With PBE, we obtain for Ga2TeS (Ima2) (+1.5% biaxial strain in the (001) plane) a volume of 26 Å³ per atom. Calculations on Al3GaAs4 (P-43m) with SevenNet-l3i5 (machine-learned potential) yield a volume of 24 Å³ per atom. Calculations on Mn2Al2PbSi (P4mm) with MACE-MPA-0 (machine-learned potential) yield an elastic constant C44 of 37.05 GPa, a Poisson's ratio (Hill average) of 0.269, a longitudinal speed of sound in a polycrystal of 4.540 km/s, a transverse speed of sound in a polycrystal of 2.553 km/s and an elastic Debye temperature of 332.4 K. With PBEsol, we obtain for LiFe6Ge3Si (R3m) (-3.6% uniaxial strain along [0001], other dimensions held) (remark: doubtful: it includes the strain energy of another functional's geometry) an energy relative to the unstrained cell of -7.651 meV/atom. With PBEsol, we obtain for HfZr2N3 (P-3m1) an energy of formation of -1.9 eV per atom. With PBEsol, we obtain for Rb2N2O3Se2S (Pm) (-0.8% biaxial strain in the (001) plane) a volume of 23 Å³ per atom. Calculations on ScFe5 (P6/mmm) (at 2 GPa) with PBE yield a lattice constant a of 4.805 Å, a lattice constant c of 3.933 Å, a density of 6.845 g/cm³, a mean distance to the nearest neighbour of 2.466 Å, a shortest distance from Fe to its first shell of neighbours of 2.403 Å and a longest distance from Fe to its first shell of neighbours of 2.406 Å. Calculations on W2MoO9 (Cmmm) with r2SCAN (remark: doubtful: it includes the strain energy of another functional's geometry) yield an energy of formation of -2.2 eV per atom. With PBEsol, we obtain for BN (Fmm2) an energy relative to the P63/mmc structure of 0.00 meV/atom. With PBEsol+U, we obtain for Ba2TiPbO6 (Fm-3m) (remark: without LO-TO splitting) a top optical phonon of 742 cm⁻¹. With PBEsol, we obtain for NbFeSb (F-43m) a Poisson's ratio (Hill average) of 0.293, a longitudinal speed of sound in a polycrystal of 5.856 km/s, a transverse speed of sound in a polycrystal of 3.170 km/s and an elastic Debye temperature of 409.6 K. Experiment gives NbFeSb (F-43m) a Debye temperature of 375 K (polycrystal, calorimetric, C/T vs T² fit below 11 K). Calculations on K2AuAs (Cmcm) with PBE yield a computed smallest direct gap of 1.004 eV. With PBE, we obtain for NiAs-type MnSe (-1% biaxial strain in the (0001) plane) a net moment of 0.0 μB per atom. Calculations on Ge2Si3 (Cm) with MACE-MPA-0 (machine-learned potential) yield a volume of 21 Å³ per atom. With PBE+D3(BJ), we obtain for W4S5Se3 (P3m1) (-3% biaxial strain in the (0001) plane, other dimensions held) a hole mass (harmonic mean over directions) of 1.087 m_e, an energy relative to the unstrained cell of 31.39 meV/atom and a mean in-plane stress, positive in tension of -9.568 GPa. With PBEsol, we obtain for rutile MnF2 (P42/mnm) (+2.4% biaxial strain in the (001) plane) (remark: not the ground state) a net moment of 1.7 μB per atom.